crystal & symmetry & system & theory & remark & result & measured \\
\hline
Ta₂WVS₈ & Pmm2 & - & r2SCAN+D3(BJ) & - & density of states within about 0.4 eV of the Fermi level 0.292 states/eV per atom; largest spin moment on one atom 1.307 μB & - \\
K2LiAgSe2 & P-4m2 & - & PBEsol & - & volume 24.6 Å³/atom & - \\
(110) RhAu₂Zn₃ surface & P4/mmm & t_film = 8.6 Å & LDA & - & calculated band gap 0.00 eV & - \\
ZrO2 & - & (001) film, about 8 Å thick, with Se for the outermost O & PBE0@PBE & - & calculated smallest direct gap 2.978 eV & - \\
NaO (disodium peroxide) & Cmce & (110) surface plane, t_film = 8.6 Å & N12-SX & - & calculated band gap 3.06 eV & - \\
Li₃TaO₄ (trilithium tantalate) & P2/c & neutral missing Li atom (VLi) (site 4 of 6), cell size N_atoms = 48 & r2SCAN+SOC & - & net spin moment of the cell 1 μB; largest spin moment on one atom 0.347 μB; largest orbital moment on one atom, in size 0.003 μB & - \\
ScBiS3 & P21/m & (100) surface, 12.2 Å film & HSE06 & - & calculated smallest direct gap 1.596 eV & - \\
Hf4ZrBN4 & I4/m & - & PBEsol & - & volume 11.9 Å³/atom & - \\
RhPoBr & C2/m & ultrathin sheet, 2L & optB88-vdW & - & ionization energy 5.03 eV & - \\
(110) Fr₂NaAlCl₆ surface & Fm3̄m & t_film = 14.6 Å & sX-LDA & - & ionization energy 7.43 eV & - \\
(112̄0) BaPdZnAl surface & R3m & t_film = 10.9 Å & HSE06 & - & calculated band gap 0.00 eV & - \\
Li₂O (lithia) & Fm3̄m & Ge at the O position (GeO), 1 out of 16 & LDA & doubtful: it includes the strain energy of another functional's geometry & substitution energy 10.45 eV & - \\
CsSnFBr₂ & P1̄ & neutral missing Cs atom (VCs), cell size N_atoms = 30 & HSE06 & - & mean outward shift of the defect site's first shell of neighbours 0.158 Å; largest shift of a host atom 0.340 Å & - \\
ordered WS₁.₅Te₀.₅ & P2/m & ultrathin sheet, 2L & HSE06+D3 & - & ionization energy 6.09 eV & - \\
(110) K₅HBr₄ surface & I4/mmm & t_film = 13.0 Å & BEEF-vdW & doubtful: it includes the strain energy of another functional's geometry & surface energy 0.13 J/m2 & - \\
IrCu & C2/m & - & PET-OMat-S (machine-learned potential) & - & shear modulus (Hill average) 82.33 GPa; Young's modulus (Hill average) 219.1 GPa; Poisson's ratio (Hill average) 0.331; longitudinal speed of sound in a polycrystal 4.534 km/s; transverse speed of sound in a polycrystal 2.280 km/s; elastic Debye temperature 320.4 K & - \\
(100) HgTlCl surface & P4/nmm & t_film = 10.9 Å & WC & - & electron affinity 3.93 eV & - \\
LiBa₃SrBi₃O₁₂ & R3̄m & - & PBEsol & doubtful: the cell and its end members may not have kept one structure & energy of mixing from LiBa4Bi3O12 and LiSr4Bi3O12 in the Im-3m structure 0.444 meV/atom & - \\
YNiAl₃ & Pnma & - & rev-vdW-DF2 & doubtful: it includes the strain energy of another functional's geometry & formation energy -0.62 eV/atom & formation enthalpy = -299 kJ/mol (high-temperature direct synthesis calorimetry) \\
(110) V₈Ru surface & I4/mmm & t_film = 18.8 Å & r2SCAN+SOC & - & work function 4.88 eV & - \\
1T-tantalum(IV) sulfide & - & - & LDA & - & density of states within about 0.4 eV of the Fermi level 0.438 states/eV per atom & - \\
(101) Sr₂Pd surface & I4/mcm & t_film = 5.1 Å & HSE12s & - & work function 2.45 eV & - \\
Fe₄Ni & - & slab cut parallel to the (101̄1) plane, slab thickness ca. 8 Å, Miller indices {733} in the underlying cubic lattice, Ru substitution at the outermost Fe positions & GAM & - & density of states within about 0.2 eV of the Fermi level 1.046 states/eV per atom; spin polarisation near the Fermi level -57.88 %; largest spin moment on one atom 2.938 μB & - \\
Mg₃Zn₃S₄Te₂ & P3m1 & As at the S position (AsS) (site 2 of 4), 1 out of 12 & r2SCAN & doubtful: the moment doesn't fit the electron count, so bands are partly filled on this k-mesh & net spin moment of the cell 0.502 μB; largest spin moment on one atom 0.069 μB & - \\
ScZrGa₄ & Imm2 & - & r2SCAN+SOC & - & density of states within about 0.2 eV of the Fermi level 0.377 states/eV per atom & - \\
Ti₅Ru₃ & - & slab cut parallel to the (110) plane, ~9 Å thick, outermost Ru replaced by Mn & HISS & - & density of states within about 0.2 eV of the Fermi level 0.574 states/eV per atom & - \\
Hf₂Nb₂TiC₅ & R3m & Mn at the Ti position (MnTi), 1 out of 4 & PBEsol & - & substitution energy 3.04 eV & - \\
cubic Laves phase TaCr₂ & - & Mg at the Ta position (MgTa), 1 out of 8 & HSE06 & - & density of states within about 0.4 eV of the Fermi level 0.463 states/eV per atom & - \\
Rb2CrCl4 & I4/mmm & (100) surface, 9.9 Å film & TM & doubtful: it includes the strain energy of another functional's geometry & surface energy 0.25 J/m2 & - \\
(101) Zr₄NbGa₃ surface & I4/mcm & t_film = 11.7 Å & vdW-DF3-opt1 & - & work function 3.88 eV & - \\
ordered CaLi₄As₁.₅P₀.₅ & Pm & - & PET-OMat-S (machine-learned potential) & - & bulk modulus 40 GPa & - \\
AgCrO₃F & C2/m & ultrathin sheet, 2L & HSE06+D3 & - & ionization energy 8.82 eV & - \\